Simulation summary

PBEsol run on HgCd₂MgS₄ (Pm) finished: theoretical Eg^dir = 1.042 eV
HSE06 run on stannite CdCu₂GeTe₄, +1.6% axial strain along [001] at fixed cross-section finished: theoretical Eg^dir = 0.690 eV, E(ε) − E(0) = 1.488 meV atom⁻¹, axial stress under uniaxial loading (tensile positive) = 1.021 GPa
HSE06 run on CdHgZn2Se4 (P3m1), at 4 GPa finished: theoretical Eg^dir = 1.206 eV
HSE06 run on CaRa₃O₄ (Cmmm) finished: theoretical Eg^dir = 2.896 eV
TASK run on Cd₂PbSeTe₂ (Cm), -1.5% uniaxial deformation along [010] finished: theoretical Eg^dir = 2.627 eV
MS0 run on gamma-silicon nitride (Fd3̄m), +2.4% uniaxial deformation along [001] finished: theoretical Eg^dir = 3.920 eV; vs expt.: unstrained Si3N4 (cubic spinel, Fd-3m): band gap 4.8 eV (powder, soft X-ray absorption and emission spectroscopy)
HSE06 run on Ga₆NP₅ (Pmm2) finished: theoretical Eg^dir = 1.077 eV
PBEsol run on YHgOSe (C2), lattice parameters set to HgBiOSe values finished: theoretical Eg^dir = 1.718 eV